{"formula": "Ag₃In₃Sn₂", "sg": "Pmm2", "case": "at a pressure of 2 GPa", "xc": "r²SCAN", "V/N [Å³/atom]": 22.5}
{"formula": "TaNbV2O10", "sg": "Pm", "case": "+1.2% biaxial strain in the (100) plane", "xc": "PET-OMAD-S (machine-learned potential)", "V/N [Å³/atom]": 13.1}
{"formula": "Ba₃ZrSn₂O₉", "sg": "Cmmm", "xc": "rigid-ion Morse (force field)", "V/N [Å³/atom]": 14.3}
{"formula": "Pb₄Mg₄S₇Se", "sg": "Cm", "xc": "CHGNet 0.3.0 (machine-learned potential)", "remark": "doubtful: it relaxed to a cell whose proportions differ from the given one's by over 8%", "V/N [Å³/atom]": 27.9}
{"formula": "WNb3S8", "sg": "P-6m2", "xc": "GFN1-xTB (tight binding)", "V/N [Å³/atom]": 16.5}
{"formula": "NbZr₂CN₂", "sg": "I4mm", "xc": "MACE-MPA-0 (machine-learned potential)", "V/N [Å³/atom]": 12.1}
{"formula": "InGaS₂", "sg": "P6₃mc", "case": "biaxially strained by +1.5% in the (0001) plane", "xc": "PBE+D3(BJ)", "V/N [Å³/atom]": 24.3}
{"formula": "Lu4PdGe8", "sg": "Pmm2", "case": "at 2.5 GPa", "xc": "LDA", "V/N [Å³/atom]": 18.2}
{"formula": "Ge2Si", "sg": "C2/m", "case": "-0.5% biaxial strain in the (001) plane", "xc": "GFN1-xTB (tight binding)", "V/N [Å³/atom]": 23.4}
{"formula": "EuIn₂As₂", "sg": "P6₃/mmc", "case": "+1% strain applied along the [11̄00] axis", "xc": "MACE-MPA-0 (machine-learned potential)", "V/N [Å³/atom]": 28.7, "observed": "unstrained EuIn2As2 (P63/mmc): volume 27.42 Å³/atom (90 K, diffraction)"}
{"formula": "CaAgGe", "sg": "P6̄2m", "case": "biaxially strained by +0.5% in the (0001) plane", "xc": "vdW-DF-C09", "V/N [Å³/atom]": 21.0}
{"formula": "Cd2MgZnS2Se2", "sg": "Fmm2", "case": "-2.4% uniaxial strain along [010]", "xc": "PET-MAD-S 1.6 (machine-learned potential)", "V/N [Å³/atom]": 24.6}
{"formula": "TaW2MoSe8", "sg": "Pmm2", "case": "-2% biaxial strain in the (010) plane", "xc": "GFN1-xTB (tight binding)", "V/N [Å³/atom]": 18.1}
{"formula": "CoRu₃Si₈", "sg": "Cmmm", "xc": "GGA-PBE", "V/N [Å³/atom]": 14.3}
{"formula": "AlIn₃N₄", "sg": "Cm", "xc": "LDA", "V/N [Å³/atom]": 13.8}
{"formula": "W₅Ge₄Si₆", "sg": "Cm", "case": "biaxially strained by -2% in the (001) plane", "xc": "MACE-MPA-0 (machine-learned potential)", "V/N [Å³/atom]": 13.8}